Calculated properties

cubic PbHfO3 (#221) was studied in GGA-PBE, where its Hill-averaged shear modulus GH equals 86.03 GPa, its Young's modulus (Voigt–Reuss–Hill average) equals 219.7 GPa, its C11 equals 314.2 GPa, its C12 equals 89.32 GPa and its C44 equals 71.85 GPa. orthorhombic WCr3O8 (#65) was studied in GGA-PBEsol, where its formation energy from the elements equals -2.1 eV/atom. trigonal Al3SbAs2 (#156) was studied in PET-OMat-S (machine-learned potential), where its V/N equals 26 Å^3/atom. Within PW91, ZrTi3O8 (Cm) (+1% uniaxial strain along [100]) is found to have a strain energy of 0.349 meV/atom and a σ_uniaxial (tensile > 0) of 0.874 GPa. tetragonal In2CdSnO4 (#99) was studied in HSE06 (remark: doubtful: the step to a band edge, which was taken from another method's bands, may not hold here), where its calculated E_gap equals 0.5 eV. trigonal Y2InN3 (#164) was studied in PET-MAD-S 1.6 (machine-learned potential), where its C44 equals 73.17 GPa, its Hill-averaged Poisson ratio equals 0.279, its isotropic aggregate VP equals 6.595 km/s, its aggregate shear-wave velocity VS equals 3.652 km/s and its Debye characteristic temperature from elastic data equals 503.5 K. PbTiO2Se (P4/mmm) was studied in MACE-MPA-0 (machine-learned potential), where its V/N equals 17 Å^3/atom. Within GGA-PBE, orthorhombic TiWO5 (#26) (+0.75% shear strain between [001] and [010]) (remark: doubtful: the cell may not be fully relaxed) is found to have a hole effective mass (harmonic mean over directions) of 1.739 m_0. tetragonal La2BiAlO6 (#87) was studied in PET-OMat-S (machine-learned potential) (remark: without LO-TO splitting), where its highest phonon wavenumber at q = 0 (without LO–TO splitting) equals 691 cm^-1. Within PBE+D3(BJ), a nanosheet of ordered TlAl0.5Ga0.5SeTe (remark: doubtful) is found to have an ionisation energy of 5.5 eV. monoclinic ordered Hf0.25Ti0.75O2 (#8) (-0.75% biaxial strain in the (001) plane) was studied in GGA-PBE, where its effective mass of electrons equals 0.94 m_0. Within PBE+D3(BJ), monoclinic HfSnCl8 (#3) is found to have a formation energy from the elements of -1.5 eV/atom. Experimentally, unstrained CsPbBr3 (Pnma) has a hole mass of 0.26 m_e (angle-resolved photoelectron spectroscopy). Within GGA-PBE, orthorhombic CsPbBr3 (+2% uniaxial strain along [100]) is found to have a hole effective mass (harmonic mean over directions) of 1.592 m_0. cubic TiSiO4 (#216) was studied in r²SCAN (remark: doubtful), where its hole effective mass (harmonic mean over directions) equals 1.650 m_0. Measurements on MgZnO2 (alloy, P63mc) find a band gap of 4.5 eV (film). MgZnO2 (P-6m2) was studied in revPBE, where its calculated minimum direct band gap equals 2.272 eV. Within PET-OMat-S (machine-learned potential), hexagonal NbWCo6 (#187) is found to have an incompressibility of 238 GPa. Within GGA-PBE, tetragonal In2BPAs2 (#119) is found to have a formation energy from the elements of 0.1 eV/atom. Within GGA-PBE, rhombohedral CuSbOS (#160) is found to have a V/N of 18 Å^3/atom. Within GGA-PBEsol, hexagonal AgCo (#187) is found to have a minimum optical phonon frequency ω_min at the Γ point (imaginary modes negative) of 98.99 cm^-1. As measured, unstrained WO3 (P4/nmm) has a volume of 13.83 Å³/atom (diffraction). WO3 (P4/nmm) (-1.5% biaxial strain in the (100) plane) was studied in r²SCAN, where its V/N equals 14 Å^3/atom. Zn2SSe (P-4m2) was studied in GGA-PBE, where its V/N equals 22 Å^3/atom. Within PBE+D3(BJ), trigonal ordered Cd0.5Mg0.5S0.5Se0.5 (#156) is found to have a formation energy from the elements of -1.0 eV/atom. monoclinic Hf3CN2 (#12) (C2/m order with 44% unlike pairs) was studied in AM05 (remark: doubtful: it includes the strain energy of another functional's geometry), where its formation energy from the elements equals -1.7 eV/atom. In the lab, HoBi (Fm-3m) shows a = 6.228 Å (NaCl type). Within GGA-PBEsol, cubic HoBi (#225) (remark: not the ground state) is found to have a length of lattice vector a of 6.263 angstrom, a density of 10.11 g cm⁻³ and an average nearest-neighbour interatomic distance of 3.132 angstrom. Experiment gives unstrained SiO2 (β-quartz, P6222) a = 4.999, c = 5.459 Å and a density of 2.53 g/cm³. Within GGA-PBEsol, SiO2 (P6422) (-2.4% biaxial strain in the (11-20) plane) is found to have a length of lattice vector a of 5.022 angstrom, a unit cell dimension c of 5.426 angstrom, a density of 2.467 g cm⁻³, an average nearest-neighbour interatomic distance of 1.606 angstrom, a shortest bond length from O to its first coordination sphere of 1.604 angstrom and a longest center-to-vertex distance in the O coordination polyhedron of 1.613 angstrom. Within PW91, MnNbC2 (Amm2) is found to have a magnetic moment per atom of 0.2 Bohr magnetons per atom. Within GLLB-SC, tetragonal PbCdF4 (#123) (+3% uniaxial strain along [110]) is found to have an effective mass of electrons of 0.61 m_0. CdZn2Se3 (P3m1) (P3m1 order with 17% unlike pairs) was studied in MACE-MPA-0+D3(BJ) (machine-learned potential), where its relative energy taking the P3m1 atomic ordering with 33% unlike-species pairs as zero equals -0.473 meV/atom. Within GGA-PBE, ScAlN2 (C2/m) is found to have a mean distance d_avg of the 4 nearest atoms from the Sc site of 2.131 angstrom. Within rVV10, monoclinic MnI2 (#12) is found to have an incompressibility of 22 GPa. Hf3Zr (Pmm2) (-1.2% biaxial strain in the (010) plane) was studied in GGA-PBEsol, where its minimum optical phonon frequency ω_min at the Γ point (imaginary modes negative) equals 67.22 cm^-1. GaBAsP (R3m) was studied in GW (G₀W₀@PBE), where its calculated E_gap equals 1.4 eV.